Simulation summary

At the DFT-PBE level, a 2D form of O4TiV (strained -0.8% along both in-plane axes) shows a work function of 6.39 eV. According to DFT-PBEsol, Al3As4Ga in Amm2 (+3% [100] uniaxial strain, lateral dimensions fixed) has an energy relative to the unstrained cell of 8.071 meV/atom and a uniaxial stress, positive in tension of 3.705 GPa. At the GFN1-xTB (tight binding) level, titanium dioxide in P42/nmc (at p = 8 GPa) (remark: doubtful: it relaxed to a cell whose proportions differ from the given one's by over 8%) shows a volume of 8.9 Å³ per atom. Experiment gives TiO2 (P42/mnm) at ambient pressure a volume of 10.39 Å³/atom (diffraction). According to PBE+D3(BJ), Ge5N8Sn in R-3m (biaxially strained by -0.8% in the (11-20) plane) has an electron effective mass of 0.19 electron masses. At the LAK level, GePd4Si3 in Pm (at the lattice parameters of Ni4GeSi3) shows a density of states within about 0.2 eV of the Fermi level of 0.172 states/eV per atom. At the DFT (LDA) level, β-lithium aluminide (biaxially strained by +0.75% in the (001) plane) shows a density of states within about 0.2 eV of the Fermi level of 0.182 states/eV per atom and a mean Fermi velocity of 5.441 10⁵ m/s. At the hybrid DFT (HSE06) level, O6Sn2TiZr in P4/mmm (at the lattice parameters of Pb2ZrTiO6) shows a calculated band gap of 2.50 eV. At the HSEsol level, O5Sb2Sn2 in P-3m1 shows a calculated band gap of 0.00 eV. At the PBEsol+D3 level, alpha-zinc diphosphide in P43212 (remark: doubtful: it includes the strain energy of another functional's geometry) shows a formation energy of -0.25 eV per atom. In experiments on it, the formation enthalpy is -101.7 kJ/mol (tetragonal, 298 K). At the DFT (LDA) level, C54 titanium disilicide (+2% [001] uniaxial strain, lateral dimensions fixed) shows a calculated band gap of 0.00 eV. As measured, unstrained TiSi2 (Fddd) has a band gap of 0 eV (a metal, no gap). According to DFT (r2SCAN), IrPdSi2 in Pmn21 (-1.5% biaxial strain in the (001) plane) has a longest distance from Ir to its first shell of neighbours of 2.996 Å and a strain normal to the (001) plane of 1.303 %. At the DFT (r2SCAN) level, NbRu2Al in P4/mmm shows a volume of 14.6 Å³ per atom. Measurements on NbRu2Al (Fm-3m) find a volume of 14.43 Å³/atom (diffraction). According to DFT-PBEsol, Pt4GeSi in P-6m2 (at 6 GPa) has a density of states within about 0.2 eV of the Fermi level of 0.481 states/eV per atom. According to hybrid DFT (HSE06), cubic LAO in Pm-3m (at p = 3 GPa) has a calculated band gap of 4.98 eV. As measured, LaAlO3 (perovskite, R-3c) at ambient pressure has a band gap of 5.6 eV. According to DFT-PBEsol, Sr2ZrTiO6 in Pmm2 (at 8 GPa) has a volume of 12.5 Å³ per atom. According to PET-OMat-S (machine-learned potential), NbSi4Ti3 in Pmmm has a shear modulus (Hill average) of 52.83 GPa and a Young's modulus (Hill average) of 140.6 GPa.